First-principles data

As1 Ca2 Li2 Sb1 [P4mm]
functional: PET-OMAD-S (machine-learned potential)
ΔEf: -0.70 eV atom⁻¹

O3 Sn2 Zn1 [P4mm]
functional: rev-vdW-DF2
calculated bandgap energy: 1.26 eV

alpha-Si3N4 [P31c]
functional: mBJ
calculated bandgap energy: 6.16 eV
measured: optical gap 5.6 eV (powder, diffuse reflectance edge)

Hf2 Nb1 O8 W1 [Pm]
functional: DFT-PBEsol
volume per atom: 12.0 Å3/atom

Al2 Co1 Ti1 [P4/mmm]
functional: WC
density of states within about 0.2 eV of the Fermi energy: 0.876 states/eV per atom
Fermi velocity averaged over the Fermi surface: 3.039 10⁵ m/s

F4 Lu1 Rb1 [R3̄m]
functional: DFT-PBE
remark: doubtful; without LO-TO splitting
highest optical phonon frequency at Γ: 453 cm^-1

In1 K2 Tl1 [F4̄3m]
functional: DFT-PBE
remark: without LO-TO splitting
highest optical phonon frequency at Γ: 123 cm^-1

Ge1 Se1 Sn1 Te1 [Pmc2₁], (100) biaxial strain, ε = +1%
functional: r²SCAN+rVV10
calculated direct gap Eg,dir: 0.896 eV

Sb4S3SeTe2, sheet, +4% uniaxial strain along a shortest lattice vector, other dimensions held
functional: SCAN
remark: doubtful
CBM depth below vacuum: 4.88 eV

ZrSnS2Se2, sheet, +1% biaxial strain in its plane
functional: DFT-PBE
energy difference ΔE with respect to the unstrained lattice: 1.701 meV per atom
mean in-plane stress (σxx + σyy)/2 (negative in compression): 0.682 N/m

trigonal indium(III) sulfide [P3̄m1], (0001) biaxial strain, ε = -2%
functional: GW (G0W0 from LDA)
calculated direct gap Eg,dir: 1.797 eV
measured: unstrained In2S3 (β, I41/amd): smallest direct gap 2.03 eV (300 K, optical)

Co2 Ge1 Pt2 Si3 [Pm], (001) biaxial strain, ε = +2.4%
functional: DFT-PBEsol
cell length a: 5.417 Å
cell length b: 3.530 Å
cell length c: 5.790 Å
density ρ: 9.974 g cm⁻³
nearest-neighbor distance averaged over all atoms: 2.361 Å
shortest center-to-vertex distance in the Co coordination polyhedron: 2.334 Å

Ba1 Li2 O7 Ta2 [I4/mmm], uniaxial ε_[110] = +1.5%, ε⊥ = 0
functional: vdW-DF-cx
electron effective mass m*: 0.42 m0

GeSe, sheet, -3% biaxial strain in its plane
functional: RPBE
remark: doubtful: it relaxed to a cell whose proportions differ from the given one's by over 8%
energy difference ΔE with respect to the unstrained lattice: 11.26 meV per atom
mean in-plane stress (σxx + σyy)/2 (negative in compression): -1.414 N/m

ordered HfS₀.₅Se₁.₅, nanosheet, in the unit cell of Pt₂SSe₃
functional: PBE+D3(BJ)
valence band maximum below the vacuum level: 5.53 eV

ordered Ga₀.₅Al₀.₅Sb [R3m]
functional: DFT-PBE
Voigt–Reuss–Hill shear modulus: 28.85 GPa
Young's modulus E in the Hill approximation: 71.81 GPa
elastic modulus C11: 90.07 GPa
elastic modulus C12: 27.81 GPa
elastic modulus C13: 22.65 GPa